DFT results

1. zinc-blende aluminum phosphide (space group F-43m, No. 216): PET-OMat-S (machine-learned potential) volume 21 Å³ per atom
2. AgLi$_2$CuS$_2$ (space group P-6m2, No. 187), at 12 GPa: DFT-PBEsol volume 13 Å³ per atom
3. ZrPtGe (space group F-43m, No. 216): DFT (LDA) volume 19 Å³ per atom; vs expt.: ZrPtGe (Pnma): volume 16.91 Å³/atom (295 K, diffraction)
4. ordered Ga$_{0.5}$Al$_{0.5}$As (space group P3m1, No. 156): PET-OMAD-S (machine-learned potential) volume 23 Å³ per atom
5. AlB2-type CaGa$_2$: TPSS volume 23 Å³ per atom
6. MnTe$_2$O$_6$ (space group P2$_1$/c, No. 14): PBE+U volume 15 Å³ per atom
7. tetragonal LaOCl (space group P4/nmm), -1.5% biaxial strain in the (001) plane: DFT-PBE volume 20 Å³ per atom; vs expt.: unstrained LaOCl (P4/nmm): volume 19.46 Å³/atom (diffraction)
8. KAuBrI (space group R3m), at 1.5 GPa: DFT-PBE volume 33 Å³ per atom
9. C15 CaRh$_2$, at 2.5 GPa: DFT-PBEsol volume 17 Å³ per atom
10. Al$_7$N$_2$P$_3$As$_2$ (space group Imm2, No. 44): GFN1-xTB (tight binding) volume 18 Å³ per atom
11. FeCo$_7$ (space group P-6m2, No. 187): MEAM (force field) volume 11 Å³ per atom
12. Pt10GaAlP2 (space group Pmmm), +1.5% uniaxial strain along [100]: DFT-PBEsol volume 15 Å³ per atom